Computed values

- Pb3STe2 [I4/mmm], (100) surface, 8.9 Å film: DFT (LDA) (remark: doubtful: it includes the strain energy of another functional's geometry) surface energy 0.37 J/m2
- monoclinic Ti2GaSeS2 [C2], (100) face, 10.6 Å slab: DFT-PBEsol surface energy 0.49 J/m2
- orthorhombic Ru5Si3 [Pbam], (100) face, 10.4 Å slab: DFT (LDA) surface energy 2.89 J/m2
- trigonal MoSeTe [P-3m1], nanosheet, 2L: HSE06@PBE calculated energy band gap 1.55 eV
- EuGe2-type CaSi2 [P-3m1], (11-20) surface, 9.7 Å film: DFT-PBEsol vacuum work function 3.99 eV
- trigonal Ca4SbAsSe [P3m1]: DFT-PBE (remark: doubtful) average electronic part of the relative permittivity 7.295
- tetragonal Pb2SSe [P4/mmm]: DFT-r2SCAN lattice parameter along the a axis 4.301 Å, c-axis length 6.078 Å, ρ 7.760 g/cc, ⟨d_NN⟩ 3.039 Å, shortest interatomic contact 3.039 Å
- rutile GeO2 [P42/mnm], (101) surface, 7.3 Å film: DFT-r2SCAN calculated minimum direct band gap 2.879 eV; vs measured: bulk GeO2 (rutile, P42/mnm): band gap = 4.68 eV
- triclinic Bi3Sb3Se4Te5 [P1], neutral Bi-on-Te antisite defect (Bi_Te) (next to 1 Bi and 2 Sb), pure-element reservoirs, 30-atom supercell: PBE+D3 (remark: doubtful: it includes the strain energy of another functional's geometry) E_f 0.57 eV
- monoclinic Zr2SSe2Te [Pm]: MACE-MPA-0 (machine-learned potential) (remark: doubtful: it includes the strain energy of another functional's geometry) enthalpy of formation -1.24 eV per atom
- monoclinic Hf4ZrTi2IrSi8 [Pm], Ni at the Si position (Ni_Si) (site 8 of 8), 1 in every 16 substituted: DFT-PBEsol DOS within ~0.4 eV of E_F 0.434 states/eV per atom
- α-HfNBr, nanosheet, 2L: DFT-PBE E_vac − E_VBM 6.09 eV
- tetragonal Ba2CaWO6 [I4/m]: DFT-PBEsol lattice parameter along the a axis 5.887 Å, c-axis length 8.428 Å; vs measured: a = 5.936, c = 8.393 Å (powder X-ray diffraction)
- monoclinic Rb2N2O3S3 [Pm]: AM05 mean atomic volume 23.2 A^3/atom
- CoPd [P-6m2], (11-20) surface, 9.3 Å film: DFT-PBE vacuum work function 4.26 eV
- diamond cubic Si [Fd-3m], (110) surface, 5.8 Å film, hydrogen-capped: DFT (LDA) E_vac − E_VBM 4.96 eV